Computed values

| compound | space group | measured | method | calculated band gap E_g [eV] |
|---|---|---|---|---|
| YTiSbO₆ | #149 | - | G0W0 with spin-orbit coupling | 5.2 |
| Ba5Ta4O15 | P-3m1 | band gap 4.5 eV (powder, diffuse reflectance) | hybrid DFT (HSE06) | 4.5 |
| Cu₂InAlS₄ | #82 | - | hybrid DFT (HSE06) | 2.1 |
| KZnAs | #194 | - | hybrid DFT (HSE06) | 1.2 |
| K2NaCl3 | P-3m1 | - | hybrid DFT (HSE06) | 6.3 |
| scheelite-type NaTcO4 | I41/a | - | DD-r2SCANH with spin-orbit coupling | 5.8 |
| ZnTa₂O₆ | #44 | ZnTa2O6 (Pbcn): band gap 4.36 eV | hybrid DFT (HSE06) | 4.5 |
| Ag₂WS₄ | #121 | - | DD-r2SCANH with spin-orbit coupling | 2.3 |
| Mg₃Si₉B₃₆C | #160 | - | TASK | 1.8 |
| Ag₅BiO₄ | #14 | - | hybrid DFT (HSE06) | 2.6 |
| Sn₂TeS₂ | #40 | - | hybrid DFT (HSE06) | 0.0 |
| Cu2ZnIn2S5 | Cm | - | HSE06+D3 | 1.3 |